Simulation summary

At the GGA-PBEsol level, NiCu₇ (C2/m, no. 12) (+1.2% biaxial strain in the (001) plane) shows an a-axis length of 8.817 angstrom, a unit cell dimension b of 5.104 angstrom, a unit-cell parameter c of 4.321 angstrom, a theoretical density of 9.131 g/cc, a mean NN distance of 2.504 angstrom and a shortest Cu nearest-neighbour distance of 2.502 angstrom.

At the GGA-PBEsol level, a sheet of TiSTe (+1% biaxial strain in its plane) (remark: doubtful) shows a work function of 5.09 eV.

According to GGA-PBEsol, HgPb₂Sn (Cm, no. 8) (at 4.5 GPa) has an a-axis length of 5.928 angstrom, a unit cell dimension b of 3.301 angstrom, a unit-cell parameter c of 10.53 angstrom, a theoretical density of 11.95 g/cc, a mean NN distance of 3.109 angstrom and a shortest Pb nearest-neighbour distance of 3.120 angstrom.

At the PET-OMat-S (machine-learned potential) level, rock salt cadmium sulphide shows a Hill shear modulus of 32.66 GPa, an E_Hill of 84.11 GPa, a single-crystal elastic constant C11 of 111.9 GPa, a single-crystal elastic constant C12 of 43.00 GPa, a single-crystal elastic constant C44 of 31.53 GPa and a ν (Hill average) of 0.287. Measurements on CdS (P63mc) find a Young's modulus of 45 GPa. Measurements on CdS (hexagonal, P63mc) find a shear modulus of 15 GPa (293 K, polycrystal average from single-crystal data) and a Poisson's ratio of 0.38 (polycrystal, 293 K).

According to PET-OMAD-S (machine-learned potential), BiIn₃O₆ (R3, no. 146) (+3% uniaxial strain along [11-20], other dimensions held) has an E_strained − E_unstrained of 8.791 meV/atom and a uniaxial stress σ (positive in tension) of 6.777 GPa.

According to HSE06@PBE, MgGeO₂ (P4mm, no. 99) (at 3 GPa) has a calculated E_gap of 2.18 eV.

At the GGA-PBEsol level, NbMo (Pm3̄m, no. 221) shows an E_form of -0.13 eV per atom.

At the GGA-PBEsol level, a sheet of SnGeSe₂ (+1.6% uniaxial strain in its plane, at right angles to a shortest lattice vector) (remark: doubtful) shows a CBM depth below vacuum of 3.44 eV.

According to GGA-PBE, VCr₂AlO₆ (R3, no. 146) (remark: not the ground state) has an a-axis length of 4.984 angstrom, a unit-cell parameter c of 13.56 angstrom, a theoretical density of 4.745 g/cc and a mean NN distance of 1.941 angstrom.

According to GGA-PBEsol, Sc₂GaAlO₆ (P6̄m2, no. 187) has an a-axis length of 3.257 angstrom, a unit-cell parameter c of 11.62 angstrom, a theoretical density of 4.397 g/cc and a mean NN distance of 1.939 angstrom.

According to r²SCAN, ZrGeSi₂O₈ (P2/m, no. 10) (+2% biaxial strain in the (100) plane) has an orientationally averaged effective hole mass (harmonic average) of 1.762 mₑ.

At the revPBE level, indium phosphide shows an atomic volume of 27.0 Å3/atom. Experimentally, it has a volume of 25.03 Å³/atom (diffraction).

According to GGA-PBEsol, ceria (cerium dioxide) (Fm3̄m, no. 225) (+0.5% biaxial strain in the (001) plane) has an E_strained − E_unstrained of 0.631 meV/atom and a half-trace of the in-plane stress tensor (compression negative) of 1.968 GPa.

According to GGA-PBEsol, rutile-type zirconium dioxide (+2.4% biaxial strain in the (001) plane) has a calculated minimum direct band gap of 3.522 eV. Experimentally, unstrained ZrO2 (monoclinic, P21/c) has a smallest direct gap of 5.3 eV (electron energy loss spectroscopy).

According to r²SCAN+SOC, TaGaB₄ (Pmmm, no. 47) has a total DOS at the Fermi energy of 0.199 states/eV per atom.

At the GW (G₀W₀@PBE) level, sodium orthovanadate (I4̄2m, no. 121) shows a calculated minimum direct band gap of 6.476 eV.

According to LAK, Sc₂InHf₂N₅ (R3̄m, no. 166) (+2% uniaxial strain along [11-20]) has an E_strained − E_unstrained of 4.770 meV/atom and a uniaxial stress σ (positive in tension) of 6.105 GPa.

According to DFT-LDA, InAl₂GaS₆ (R3, no. 146) (+2.4% biaxial strain in the (11-20) plane) has an E_strained − E_unstrained of 10.14 meV/atom and a half-trace of the in-plane stress tensor (compression negative) of 3.769 GPa.

According to BLYP, Li₄Na₂HgPb (P4/mmm, no. 123) (-0.8% biaxial strain in the (001) plane) has an electronic DOS in a window of about ±0.2 eV centered on the Fermi energy of 0.453 states/eV per atom, an E_strained − E_unstrained of 0.358 meV/atom and a half-trace of the in-plane stress tensor (compression negative) of -0.272 GPa.

According to PBE0@PBE, InGa₂AlS₆ (Cm, no. 8) has a calculated E_gap of 2.75 eV.

At the HSE06@PBE level, CdZnSeTe (R3m) (+1.6% biaxial strain in the (0001) plane, other dimensions held) shows a calculated E_gap of 1.29 eV.

At the HSE06@PBE level, WGePbO₆ (P2, no. 3) (on the lattice of ZrGePbO6) shows a calculated E_gap of 4.30 eV.

At the DFT-LDA level, TiIrPd₂Si₄ (Pm, no. 6) (+1% biaxial strain in the (001) plane) shows an electronic DOS in a window of about ±0.2 eV centered on the Fermi energy of 0.295 states/eV per atom.

According to DFT-LDA, MoAsBr (R3m) (at 1 GPa) (remark: without LO-TO splitting) has a highest Γ-point phonon frequency of 313 cm^-1.

According to WC, Na₂MgSn (P6₃/mmc, no. 194) (+2% uniaxial strain along [0001]) has an atomic volume of 28.1 Å3/atom. Experiment gives unstrained Na2MgSn (P63/mmc) a volume of 27.85 Å³/atom (293 K, diffraction).

At the r²SCAN level, Tl₃Mn₂F₇ (I4/mmm, no. 139) shows a max. atomic spin moment ms of 4.590 μB.

According to DFT-LDA, Ti₂Ga (P6₃/mmc, no. 194) has an electronic DOS in a window of about ±0.2 eV centered on the Fermi energy of 1.117 states/eV per atom.

According to SevenNet-l3i5 (machine-learned potential), WMoCrN₃ (R32, no. 155) (remark: without LO-TO splitting) has a highest Γ-point phonon frequency of 620 cm^-1.

According to vdW-DF2, TiMo₃Se₄Te₄ (P3m1, no. 156) (+1% biaxial strain in the (0001) plane) has an electronic DOS in a window of about ±0.4 eV centered on the Fermi energy of 0.292 states/eV per atom.

At the PET-MAD-S 1.6 (machine-learned potential) level, Ge₉Si (I4̄m2, no. 119) (+3.6% shear strain between [001] and [100]) (remark: without LO-TO splitting) shows a highest Γ-point phonon frequency of 389 cm^-1.

At the GGA-PBE level, GaAl2Sb3 (P3m1) (+2.4% biaxial strain in the (10-10) plane) shows a lowest zone-centre optic mode frequency (negative when imaginary) of 48.86 cm^-1.

According to GGA-PBEsol, wurtzite boron nitride (+1% uniaxial strain along [0001]) has an εs of 6.9. Experimentally, unstrained BN (cubic) has a static permittivity of 7.1 (polycrystal, 298 K, hot-pressed compact of crystallites, infrared reflectivity oscillator analysis).